At the DFT (LDA) level, niobium dioxide (space group I41/amd, no. 141) (biaxial ε_∥ = -1%, (110) plane) shows a density of states within about 0.2 eV of the Fermi level of 0.231 states/eV per atom, an energy relative to the unstrained cell of 1.990 meV/atom and a mean in-plane stress, positive in tension of -2.890 GPa.
At the PBEsol+D3 level, magnesium cadmium telluride (MgCdTe2) (space group P3m1, no. 156) shows a volume of 33 Å³ per atom.
According to B3LYP, In4Te2SeS (space group P3m1, no. 156) (remark: doubtful: the step to a band edge, which was taken from another method's bands, may not hold here) has a calculated smallest direct gap of 1.014 eV.
According to DFT-PBE, a two-dimensional crystal of SnMg2Se6Te has an electron affinity of 4.6 eV.
At the PBE+D3(BJ) level, WV2ReS8 (space group P-6m2) (on the lattice of WMo2ReS8) shows a density of states within about 0.4 eV of the Fermi level of 0.597 states/eV per atom.
According to DFT-PBEsol, Zn2AgOH3 (space group P4/mmm, no. 123) has a density of states within about 0.2 eV of the Fermi level of 0.114 states/eV per atom.
At the GW (G₀W₀@PBE) level, Si3C5 (space group P-43m, no. 215) ((001) biaxial strain, ε_∥ = -2.25%, ε_⊥ = 0) shows a calculated smallest direct gap of 2.025 eV.
At the PET-OMat-S (machine-learned potential) level, W4Nb intermetallic (space group I4/mmm, no. 139) (remark: without LO-TO splitting) shows a highest zone-center phonon frequency of 245 cm⁻¹.
At the DFT (r2SCAN) level, indium gallium selenide (InGaSe3) (space group R-3, no. 148) shows a volume of 24 Å³ per atom.
According to PBE+D3, mercury zinc telluride (Hg4ZnTe5) (space group I-4m2, no. 119) has a volume of 35 Å³ per atom.
According to PET-OMat-S (machine-learned potential), CaHfCo5Ni5 intermetallic (space group Cmm2, no. 35) (-3.6% [010] uniaxial strain) has an energy relative to the unstrained cell of 9.644 meV/atom and a uniaxial stress, positive in tension of -6.681 GPa.
According to CHGNet 0.3.0 (machine-learned potential), tantalum vanadium oxide (Ta3VO8) (space group P2/m, no. 10) (biaxial ε_∥ = +1%, (001) plane) has an energy relative to the unstrained cell of 0.885 meV/atom and a mean in-plane stress, positive in tension of 0.998 GPa.
At the DFT-PBE level, potassium nonachlorodimolybdate(III) (space group P63/mmc, no. 194) (biaxial ε_∥ = +3.6%, (0001) plane) shows a lattice constant a of 7.431 Å, a lattice constant c of 17.40 Å, a density of 2.507 g/cm³, a mean distance to the nearest neighbour of 2.639 Å, a shortest distance from K to its first shell of neighbours of 3.299 Å and a longest distance from K to its first shell of neighbours of 4.001 Å.
At the PET-OMat-S (machine-learned potential) level, Sc3BBi (space group Pm-3m) shows a lowest optical phonon at the zone centre (negative if imaginary) of 104.8 cm⁻¹.
At the DFT-PBE level, GaS (space group R3m) (+1.2% uniaxial strain along [0001]) shows a hole mass (harmonic mean over directions) of 0.426 m_e.
In experiments on RbAuSe (Cmcm), a = 6.782, b = 8.332, c = 6.744 Å (diffraction, on the paper's own axes). According to DFT-PBEsol, rubidium gold selenide (RbAuSe) (space group Cmcm, no. 63) (biaxial ε_∥ = +1.6%, (100) plane) has a lattice constant a of 6.756 Å, a lattice constant b of 8.492 Å, a lattice constant c of 6.901 Å, a density of 6.064 g/cm³, a mean distance to the nearest neighbour of 2.757 Å and a shortest distance from Se to its first shell of neighbours of 2.425 Å.